Calculations on Ag$_{4}$PbMg$_{2}$SnS$_{8}$ (P$\bar{4}$) with r2SCAN+rVV10 yield a ρ$_{calc}$ of 4.61 g cm⁻³, a decomposition energy ΔE$_{d}$ (compound minus competing phases) of 80 meV/atom and a cohesion energy of 3.55 eV/atom.

With r2SCAN+rVV10, we obtain for GeTa$_{2}$O$_{6}$ (Cc) a V/N of 13 Å^3/atom.

With r2SCAN+U, we obtain for Li$_{15}$CuNi$_{4}$(PO$_{4}$)$_{8}$ (P1) a K$_{0}$ of 57 GPa.

With HSE06, we obtain for calcium tetrafluoroborate (I$\bar{4}$m2) a theoretical direct gap E$_{g}$^dir of 11.02 eV.

Measurements on KNbSe2 (P63/mmc) find a volume of 22.34 Å³/atom (diffraction). With r2SCAN+rVV10, we obtain for KNbSe$_{2}$ (R3m) a V/N of 23 Å^3/atom.

With r2SCAN, we obtain for Y$_{2}$Po$_{3}$ (Fddd) a K$_{0}$ of 30 GPa.

With r2SCAN+rVV10, we obtain for CsAgTe (R$\bar{3}$) a ρ$_{calc}$ of 5.14 g cm⁻³, a decomposition energy ΔE$_{d}$ (compound minus competing phases) of 55 meV/atom and a cohesion energy of 2.86 eV/atom.

Calculations on the (11$\bar{2}$0) surface plane of Ba$_{2}$GaNbO$_{6}$ (P$\bar{3}$m1) with r2SCAN yield an ionization potential (IP) of 6.2 eV.

With r2SCAN, we obtain for cobalt monosilicide (Pnma) a V/N of 11 Å^3/atom.

Calculations on LaPt$_{12}$Cu$_{21}$Zn$_{2}$ (R$\bar{3}$) with r2SCAN yield an E$_{f}$ of -0.2 eV/atom.

Calculations on InGaTe2 (P-3m1) with r2SCAN+rVV10 yield a magnetic moment of 0.0 μB per atom.

Calculations on LiSc$_{2}$Te$_{4}$ (C2/m) with r2SCAN+rVV10 yield a V/N of 28 Å^3/atom.

Experiment gives ZnV2O6 (C2) a density of 4350 kg/m³. Calculations on zinc metavanadate (C2/c) with r2SCAN+U yield a ρ$_{calc}$ of 3.19 g cm⁻³ and a decomposition energy ΔE$_{d}$ (compound minus competing phases) of 17 meV/atom.

Calculations on the (101) surface plane of Cs$_{16}$Ag$_{8}$Bi$_{7}$AuCl$_{48}$ (I4/mmm) with r2SCAN yield a specific surface energy of 0.2 J m-2.

Calculations on the (001) surface plane of potassium osmate(VI) (I4/mmm) with r2SCAN yield a WF of 2.5 eV.

With r2SCAN, we obtain for ScNi$_{4}$Ge (Cmmm) a shear modulus of 78 GPa and a Young modulus of 203 GPa.

Calculations on Na5WSbSe8 (Fdd2) with r2SCAN+rVV10 yield a V/N of 28 Å^3/atom.

Calculations on CaTbAlTe4 (Pnma) with derived from HSE06, and from the study of doping limits (r2SCAN+rVV10, against HSE06's band edges) yield an energy span from the hole-doping limit to the electron-doping limit of 0.55 eV.

Calculations on Zr$_{3}$C$_{2}$As$_{2}$ (R$\bar{3}$m) with PBEsol yield a ρ$_{calc}$ of 6.90 g cm⁻³, a decomposition energy ΔE$_{d}$ (compound minus competing phases) of 185 meV/atom and a density of states at the Fermi level of 0.24 per eV per atom.

Calculations on Ba$_{4}$Ti$_{2}$Nb$_{10}$O$_{17}$F$_{2}$ (I4/mmm) with r2SCAN yield a theoretical VBM–CBM gap of 0.0 eV.

Calculations on a neutral Cu vacancy in Tl2CuVSe4 (Fddd) with r2SCAN+rVV10 yield a ΔM$_{tot}$ per vacancy of 0.00 μB.

With HSE06, we obtain for Ga23Si2As12P11 (Cm) a theoretical VBM–CBM gap of 1.5 eV.

With r2SCAN+rVV10, we obtain for Sc$_{4}$RuBr$_{6}$ (Pbam) a magnetic moment of 0.0 μB per atom.

Calculations on Ti$_{2}$CuAuSi$_{2}$ (Pmn2$_{1}$) with r2SCAN yield a theoretical VBM–CBM gap of 0.0 eV.

With r2SCAN, we obtain for the (110) surface of ZnCN2 (I-42d) a specific surface energy of 0.4 J m-2.

Calculations on the (103) surface plane of Ti$_{2}$Co$_{2}$SnTe (I$\bar{4}$2d) (spin-unpolarized) with r2SCAN yield a specific surface energy of 2.0 J m-2.

With r2SCAN, we obtain for the (021) surface plane of GeSeF$_{2}$ (Pna2$_{1}$) a specific surface energy of 0.1 J m-2.

With r2SCAN, we obtain for YScAl (Pnma) (spin-unpolarized) an E$_{f}$ of -0.3 eV/atom.

Calculations on Cu3S2 (P-421m) with r2SCAN yield a ρ$_{calc}$ of 5.54 g cm⁻³, a decomposition energy ΔE$_{d}$ (compound minus competing phases) of -14 meV/atom, a cohesion energy of 3.78 eV/atom and a density of states at the Fermi level of 0.65 per eV per atom.

With r2SCAN, we obtain for Ba$_{4}$Nb$_{12}$O$_{19}$ (I4/mmm) a K$_{0}$ of 186 GPa.

With r2SCAN, we obtain for the (0001) surface plane of KNb$_{3}$Mo$_{2}$O$_{14}$ (R$\bar{3}$m) an ionization potential (IP) of 6.3 eV.

With G0W0@r2SCAN, we obtain for rubidium orthoborate (R$\bar{3}$c) a theoretical E$_{g}$^G₀W₀ of 4.45 eV.